{"compound": "S2Ti", "space_group": "P-3m1, No. 164", "method": "LDA", "average volume per atom [Å³/atom]": 17, "experimental value": "volume = 19.14 Å³/atom (diffraction)"}
{"compound": "GePdPt2Si3Ti", "space_group": "Pm, No. 6", "method": "PBEsol", "shortest Pd–neighbor distance in the first coordination shell [angstrom]": 2.420, "longest Pd–X distance (X = first-shell neighbor) [angstrom]": 3.003}
{"compound": "ZrAg", "space_group": "R-3m", "method": "PET-OMat-S (machine-learned potential)", "Voigt–Reuss–Hill shear modulus [GPa]": 17.72, "VRH Young's modulus [GPa]": 49.67, "relative total energy (P4/nmm phase taken as zero) [meV per atom]": 200.7, "ν_VRH": 0.401, "isotropic aggregate VP [km/s]": 3.627, "isotropic aggregate VS [km/s]": 1.472}
{"compound": "Ba3Bi2Sr", "space_group": "Immm, No. 71", "system": "+1.5% biaxial strain in the (010) plane, other dimensions held", "method": "LDA", "density of states within about 0.2 eV of the Fermi energy [states/eV per atom]": 0.352}
{"compound": "AlAs2In3P2", "space_group": "R3m, No. 160", "method": "SCAN", "remark": "doubtful: it includes the strain energy of another functional's geometry", "enthalpy of formation [eV atom⁻¹]": -0.4}
{"compound": "CdMgO6Sn2", "space_group": "R3, No. 146", "system": "-1.2% biaxial strain in the (11-20) plane", "method": "r²SCAN+D3(BJ)", "calculated direct gap Eg,dir [eV]": 2.312}
{"compound": "TiRu2Al", "space_group": "P4/mmm", "system": "+1% uniaxial strain along [001]", "method": "PBE", "remark": "without LO-TO splitting", "highest phonon wavenumber at q = 0 (without LO–TO splitting) [cm^-1]": 346}
{"compound": "β-F2Pb", "system": "-2.4% biaxial strain in the (001) plane", "method": "vdW-DF", "average volume per atom [Å³/atom]": 18, "experimental value": "unstrained F2Pb (Fm-3m): volume = 17.46 Å³/atom (diffraction)"}
{"compound": "BaMoS4", "space_group": "I41/a", "system": "-1% uniaxial strain along [001]", "method": "r2SCAN", "a [angstrom]": 6.507, "c lattice constant [angstrom]": 16.17, "ρ_calc [g/cm^3]": 3.508, "average nearest-neighbor distance [angstrom]": 2.365, "shortest Ba–neighbor distance in the first coordination shell [angstrom]": 3.251, "longest Ba–X distance (X = first-shell neighbor) [angstrom]": 3.301}
{"compound": "HfTi4S3Se7", "space_group": "P3m1", "system": "-1.2% biaxial strain in the (0001) plane", "method": "r²SCAN+D3(BJ)", "lattice strain perpendicular to the (0001) planes [%]": 0.636}
{"compound": "YAlO3", "space_group": "R-3c", "system": "+1% biaxial strain in the (0001) plane, other dimensions held", "method": "PBE", "calculated direct gap Eg,dir [eV]": 5.051}
{"compound": "Ge3HfO8", "space_group": "C2/m, No. 12", "method": "MACE-MPA-0 (machine-learned potential)", "enthalpy of formation [eV atom⁻¹]": -2.2}
{"compound": "Co3Mo3Ta2", "space_group": "Amm2, No. 38", "system": "at 5 GPa", "method": "EAM (force field)", "average volume per atom [Å³/atom]": 14}
{"compound": "CHfNV", "space_group": "R3m, No. 160", "method": "PET-OMAD-S (machine-learned potential)", "remark": "without LO-TO splitting", "highest phonon wavenumber at q = 0 (without LO–TO splitting) [cm^-1]": 684}
{"compound": "Al6As5Sb", "space_group": "P3m1, No. 156", "system": "+1% biaxial strain in the (0001) plane, other dimensions held", "method": "PBE", "directionally averaged hole effective mass (harmonic mean) [m0]": 0.266, "elastic strain energy [meV per atom]": 2.303, "average in-plane stress (tensile positive) [GPa]": 1.503}
{"compound": "CuIn4", "space_group": "C2/m", "method": "PBE", "enthalpy of formation [eV atom⁻¹]": 0.1}